First-principles data

Ac2CrYO6 (P2_1/c) was studied in r2SCAN+U, where its average volume per atom equals 14.1 Å³/atom.
RhLaTe (Pnma) was studied in PBE, where its average volume per atom equals 24.8 Å³/atom.
Ni20Hf3Si6 (Fm-3m) was studied in r²SCAN, where its average volume per atom equals 11.9 Å³/atom.
Within r²SCAN, Gd2Re2Si2C (C2/m) is found to have an average volume per atom of 17.4 Å³/atom.
Cs5I4Br (Cmmm) was studied in HSE06, where its average volume per atom equals 61.6 Å³/atom.
Co2LaBaO5 (P4/mmm) was studied in r²SCAN, where its average volume per atom equals 13.3 Å³/atom.
Within r²SCAN, Al8La3Sr (R3m) is found to have an average volume per atom of 22.6 Å³/atom.
Within r²SCAN, TlOF (P4/nmm) is found to have an average volume per atom of 13.6 Å³/atom.
Within PBE, LiRbS (P4/nmm) is found to have an average volume per atom of 24.1 Å³/atom. When it is measured, the volume is 23.67 Å³/atom (diffraction).
Mn2CuCaO6 (Cmmm) was studied in r2SCAN+U, where its average volume per atom equals 10.3 Å³/atom.
Pd2Ir13Zr2Hf3 (P4/mmm) was studied in r²SCAN, where its average volume per atom equals 15.4 Å³/atom.
Y2LuH6 (P4/nmm) was studied in r²SCAN, where its average volume per atom equals 11.3 Å³/atom.
LiNaS (P4/nmm) was studied in r2SCANh, where its average volume per atom equals 17.4 Å³/atom.
Within PBE, MoP6 (P2/m) is found to have an average volume per atom of 16.7 Å³/atom.
Sc3MgN3 (Pm-3m) was studied in PBE, where its average volume per atom equals 12.9 Å³/atom.
CrTlCs2Cl6 (Fm-3m) was studied in PBE, where its average volume per atom equals 32.4 Å³/atom.
TiTlCl3 (P-1) was studied in r2SCAN+U, where its average volume per atom equals 26.6 Å³/atom.
Ag3KO2 (R-3m) was studied in r²SCAN, where its average volume per atom equals 20.6 Å³/atom.
Pb9Cs4 (I4mm) was studied in r²SCAN, where its average volume per atom equals 47.7 Å³/atom.
Within HSE06, MoAgRb2I6 (Fm-3m) is found to have an average volume per atom of 39.3 Å³/atom.
Within r2SCAN+U+rVV10, FeTl2LiCl6 (Fm-3m) is found to have an average volume per atom of 23.3 Å³/atom.
Within PBE, MnCs2F4 (P2_1/m) is found to have an average volume per atom of 26.2 Å³/atom.
Within PBE, TiTaOs2 (Cmmm) is found to have an average volume per atom of 15.5 Å³/atom.
Within r2SCAN+U, TcFeF6 (P-1) is found to have an average volume per atom of 13.1 Å³/atom.